Simulation summary

Within DFT-HSE06, ReSeTe (P3m1) is found to have a calculated band gap of 0.00 eV.

Within DFT-r2SCAN, RbLiCdO2 (C2/m) (+2% biaxial strain in the (001) plane) is found to have a calculated band gap of 1.67 eV.

tetragonal Nb2IrCu (P4/mmm) (lattice fixed to that of Nb2IrPd) was studied in DFT-PBEsol, where its calculated band gap equals 0.00 eV.

Within r²SCAN+SOC, Ga5N2P2Sb (R3m) is found to have a calculated band gap of 0.00 eV.

rhombohedral Sc2SnP (R-3m) was studied in DFT-PBEsol, where its calculated band gap equals 0.00 eV.

As measured, unstrained Cu2ZnSnSe4 (tetragonal (kesterite or stannite), I-4) has a band gap of 0.95 eV (300 K, spectroscopic ellipsometry). stannite-type Cu2ZnSnSe4 (+1% biaxial strain parallel to (110)) was studied in DFT-HSE06, where its calculated band gap equals 0.56 eV.

Within DFT-HSE06, tetragonal Sc3RhZn2 (P4/mmm) (lattice fixed to that of Y3RhZn2) is found to have a calculated band gap of 0.00 eV.

Experiment gives MgTe (phase not stated) at ambient pressure a band gap of 3.5 eV (approximate value). tetragonal MgTe (P42/mnm) (pressurized to 0.5 GPa) was studied in DFT-HSE06, where its calculated band gap equals 3.33 eV.

monoclinic Na3AgBr3I (Cm) was studied in DFT-HSE06, where its calculated band gap equals 4.11 eV.

hexagonal LuCuAl (P63/mmc) was studied in DFT-HSE06, where its calculated band gap equals 0.00 eV.

rhombohedral LiScAlBiO6 (R3) (+3% uniaxial deformation along [1-100]) was studied in DD-r²SCANH, where its calculated band gap equals 3.39 eV.

Within B3LYP, orthorhombic PbCdTe2 (Pmc21) is found to have a calculated band gap of 1.78 eV.

tetragonal ZnYPd2 (P4/mmm) was studied in DFT-r2SCAN, where its calculated band gap equals 0.00 eV.

Within DFT-PBEsol, monoclinic CsC2O2 (C2/m) (uniaxial strain ∥ [010]: +2.4%, transverse dimensions constant) is found to have a calculated band gap of 2.68 eV.

cubic TaPtTl (F-43m) was studied in DFT-HSE06, where its calculated band gap equals 1.34 eV.

monoclinic Y2Ag2Se3S (Cm) (pressurized to 2 GPa) was studied in DFT-r2SCAN, where its calculated band gap equals 2.05 eV.

tetragonal GaAl4N2P3 (I-4m2) (-0.8% biaxial strain parallel to (001)) was studied in SG4, where its calculated band gap equals 0.00 eV.

Measurements on NbRuSi (TiFeSi type, oI36, Ima2) find a band gap of 0 eV (a metal, no gap). hexagonal NbRuSi (P-6m2) was studied in GW (G0W0@PBEsol), where its calculated band gap equals 0.00 eV.

LaYMo2B2N2 (P4mm) was studied in HSE12s, where its calculated band gap equals 0.00 eV.

Within mBEEF, Ta2TiCo9 (P-3m1) (-3% biaxial strain in the (0001) plane) is found to have a calculated band gap of 0.00 eV.

tetragonal FePt2Hg (P4/mmm) (lattice fixed to that of FePt2Zn) was studied in LDA (VWN), where its calculated band gap equals 0.00 eV.

Within r²SCAN+SOC, tetragonal BeCu2GeTe4 (I-42m) is found to have a calculated band gap of 0.00 eV.

orthorhombic GaAl3PAs3 (Amm2) (+1.5% biaxial strain parallel to (001)) was studied in M05-2X, where its calculated band gap equals 3.87 eV.

tetragonal LaMnSi (P4/nmm) was studied in r²SCAN+D3(BJ), where its calculated band gap equals 0.00 eV.